First-principles data

When ScBC (space group No. 194) is calculated with r2SCAN with the coupling to phonons, the electronic heat capacity coefficient γ$_{el}$ (r2SCAN functional) is 0.96 mJ/(mol K²).

We ran r2SCAN+U on CuZnW2O8 (space group P1) and found that its modulus of rigidity is 54 GPa and its modulus of elasticity is 141 GPa.

We ran r2SCAN+rVV10 on the (10-10) surface of Ti10Sn3Sb3 (space group P-62m) and found that its specific surface energy is 1.57 J m-2.

When RhPd (space group No. 166) is calculated with phonons alone in r2SCAN, at 300 K, the r2SCAN electron mean free path at 300 K, including any spin-orbit correction is 5.1 nm and the phonon-limited electrical resistivity at 300 K (r2SCAN, including any spin-orbit correction) is 11.64 uOhm cm.

When CaV4S8 (space group F-43m) is calculated with DFT-r2SCAN, the atomic volume is 19.8 Å³ per atom.

When Ba$_3$Zn$_2$Sb$_4$ (space group No. 12) is calculated with r2SCAN+rVV10, the mass density is 5.75 g/cm³, the ΔE vs. competing phases is 10 meV/atom, the E$_{coh}$ per atom is 3.28 eV atom⁻¹ and the total DOS at the Fermi energy is 0.10 per eV per atom.

When the Sc$_6$AsS$_3$ (131) surface (space group No. 12) is calculated with DFT-r2SCAN, the specific surface energy is 0.78 J m-2.

We ran HSE06 with spin-orbit coupling where it matters, at 300 K on perovskite lanthanum indate and found that its conduction-band DOS effective mass from HSE06 is 0.44 m_0.

We ran Boltzmann equation in the hybrid HSE06, with Mg's mass set to 200.6 on MgHgTe$_2$ (space group No. 122) (temperature: 300, mass of: Mg, mass: 200.6) and found that its average lattice thermal conductivity at 300 K from the Boltzmann transport equation (HSE06, mass of one element changed) is 1.93 W/(m K), its lattice thermal conductivity along the most conductive direction at 300 K from the Boltzmann transport equation (HSE06, atomic mass of one element changed) is 1.93 W/(m K), its HSE06 Boltzmann-transport lattice thermal conductivity κ$_l$ along the poorest-conducting direction at 300 K after mass substitution on one element is 1.92 W/(m K), its ratio of maximum to minimum directional lattice thermal conductivity at 300 K from the Boltzmann transport equation with HSE06 and a modified atomic mass for one element is 1.01, its isotopically pure κ$_{lat}$ at 300 K (orientational average, phonon BTE, HSE06, mass substitution on one element) is 1.94 W/(m K) and its HSE06-BTE average phonon linewidth normalized by frequency at 300 K with mass substitution on one element is 3.50 %.

When Co$_3$(C$_2$O$_4$)(SeO$_3$)$_2$ (space group No. 12) (gap: HSE06, wavelength: 193, thickness: 500) is calculated with r2SCAN+rVV10 with independent particles and HSE06's gap, where absorption reaches 1 per μm (remark: by direct transitions alone, 0.07 eV above the indirect gap), the threshold energy hν for an absorption coefficient of 1 per micron is 3.38 eV.

When PdSeS (space group No. 19) is calculated with DFT-HSE06, the theoretical E$_{gap}$ is 0.83 eV. Measurements on PdSeS (PdS2 type) find a band gap of 0.65 eV.

We ran DFT-r2SCAN on Sc3Ir2Cu (space group Cmmm) and found that its mass density is 9.66 g/cm³, its ΔE vs. competing phases is 14 meV/atom, its E$_{coh}$ per atom is 5.89 eV atom⁻¹ and its total DOS at the Fermi energy is 0.51 per eV per atom.

We ran DFT-r2SCAN on In$_6$MoO$_{12}$ (space group No. 148) and found that its modulus of rigidity is 68 GPa and its modulus of elasticity is 179 GPa.

We ran DFT-r2SCAN on MgCuAl$_2$ (space group No. 63) and found that its electrical resistivity due to phonon scattering at 300 K along the least resistive direction is 5.26 uOhm cm.

We ran r2SCAN+rVV10 on MgCdSn$_2$P$_4$ (space group No. 82) and found that its mass density is 4.14 g/cm³, its ΔE vs. competing phases is -1 meV/atom and its E$_{coh}$ per atom is 3.32 eV atom⁻¹.

When MgTe (space group F-43m) is calculated with PBEsol, at 300 K with vibrations, the V(300 K) from PBEsol including phonons is 33.60 Å³ per atom. Measurements on MgTe (P63mc) find a volume of 32.42 Å³/atom (diffraction).

When TiGeO4 (space group Cmmm) is calculated with r2SCAN+rVV10, the mass density is 5.19 g/cm³, the ΔE vs. competing phases is 12 meV/atom and the E$_{coh}$ per atom is 6.00 eV atom⁻¹.

We ran r2SCAN+rVV10 on the NbI$_3$Cl (11$\bar{2}$) surface (space group No. 12) and found that its specific surface energy is 0.18 J m-2.

We ran DFT-r2SCAN on BaNi$_2$Si$_2$ (space group No. 63) and found that its ⟨ε$_2$^inter⟩ (λ = 800–2500 nm) is 18.8, its average C$_{abs}$/V of a small sphere in water (λ = 700–1350 nm) is 7.3 μm² per μm³ and its average C$_{abs}$/V of a small sphere in water (λ = 400–700 nm) is 21.5 μm² per μm³.

We ran r2SCANh on CdInAsS (space group R3m) and found that its formation enthalpy is -0.61 eV atom⁻¹.

When TaBr$_4$Cl (space group No. 2) is calculated with DFT-HSE06, the theoretical E$_{gap}$ is 3.29 eV.

We ran DFT-r2SCAN on the (10-10) surface of Fe4Zn (space group R-3m) and found that its specific surface energy is 2.28 J m-2.

When half-Heusler HoPtSb is calculated with DFT-r2SCAN (remark: 4f levels left out), the theoretical smallest valence-to-conduction band separation at the same k-point is 0.40 eV.

We ran DFT-r2SCAN on BiMg2O2(PO4) (space group Pnma) and found that its modulus of rigidity is 52 GPa and its modulus of elasticity is 132 GPa.

When Sr$_7$Pt$_3$ (space group No. 186) is calculated with DFT-r2SCAN, the atomic volume is 35.0 Å³ per atom. In experiments on Sr7Pt3 (Pnma), the volume is 34.24 Å³/atom (diffraction).

When Gd3BiO3 (space group C2/m) (gap: HSE06) is calculated with Meep, on r2SCAN with the gap of HSE06, the two-pitch best-focus delta of the mask is 6.3 nm and the dense-line contrast of the mask is 98.9 %.

We ran DFT-HSE06 on Rb$_2$Tl$_{12}$Te$_7$ (space group No. 147) and found that its atomic volume is 38.5 Å³ per atom.

We ran r2SCAN0, of the electrons alone, at long wavelengths on tristrontium silicate (space group No. 140) and found that its birefringence δ is 0.000 and its n is 1.746. When Sr3SiO5 (P4/ncc) is measured, the refractive index is 1.785 (at 589 nm, least principal value).

When ilmenite CoMnO$_3$ is calculated with PBEsol+DMFT at 600 K with no U on the anions, paramagnetic, at long wavelengths, the long-wavelength refractive index from DMFT is 2.67.

When YAg$_4$Al$_2$ (space group No. 139) is calculated with DFT-r2SCAN, the atomic volume is 18.3 Å³ per atom.

We ran an optimally tuned hybrid (PBE-based, with a spin-orbit correction) on AgIn5Te8 (space group P-42m) and found that its theoretical smallest vertical gap minus fundamental gap at the optimally tuned hybrid level is 0.00 eV.

We ran Boltzmann equation in r2SCAN on PtGeSe (space group Pca21) and found that its r2SCAN BTE coherent share of κ$_{lat}$ at 300 K is 0.45 %, its max/min LTC anisotropy at 300 K (DFT-r2SCAN + BTE) is 1.40, its lattice thermal conductivity along the least conductive direction at 300 K (BTE, r2SCAN) is 12.29 W/(m K), its mean relative spectral width of the phonon modes at 300 K from Boltzmann transport theory at the r²SCAN level is 0.32 % and its Tr(κ$_L$)/3 (r2SCAN, T = 300 K) is 15.0 W/(m K).